First-principles data

compound  symmetry  case  theory  remark  result  experiment
Y2ScNi2  No. 148  -  DFT (r2SCAN)  -  K0 69 GPa  -
KSbO3  Pm-3m  -  DFT (r2SCAN)  -  V/N 12 Å³ per atom  KSbO3 (R-3): volume = 15.11 Å³/atom (diffraction)
Hf2Zn2GeSi (120)  No. 31  slab: large  DFT (r2SCAN)  -  ΔE_ads(OH) at the r²SCAN level -1.54 eV  -
GeSi15  P1  -  hybrid DFT (HSE06)  -  net magnetic moment μ 0.0 μB per atom  -
CsNi2Si2  I4/mmm  -  DFT (r2SCAN)  -  mass per unit volume 4.58 g/cm^3; decomposition energy (negative if stable) 231 meV atom⁻¹; cohesive energy of the solid 4.02 eV/atom; DOS at the Fermi level 0.50 per eV per atom  -
Li3YPt2In2  No. 160  -  DFT (PBEsol)  -  K0 81 GPa  -
Cs4Na3CaSbTe3  P21/m  -  r2SCAN+rVV10  -  V/N 38 Å³ per atom  -
LaNiZn (101)  No. 62  spin polarisation off  DFT (r2SCAN)  -  workfunction 2.7 eV  -
bismuth(III) oxide  No. 13  -  r2SCAN+D4  -  shear modulus G 22 GPa; Young's modulus (Y) 58 GPa  Bi2O3 (β (tetragonal)): Young's modulus = 90 GPa (490 nm film on fused quartz, (021) oriented, nanoindentation)
LiLaPd6B  No. 131  -  DFT (r2SCAN)  -  heat of formation -0.6 eV/atom  -
SbOF3  P21/m  -  the study of doping limits (r2SCAN+rVV10, against HSE06's band edges)  -  depth of the n-type pinning level below the bottom of the conduction band 0.04 eV  -
ReAu5Bi3Sb3As6 (10-11)  No. 147  -  DFT (r2SCAN)  perhaps lowered by a distortion  γ_surf 0.4 J m-2  -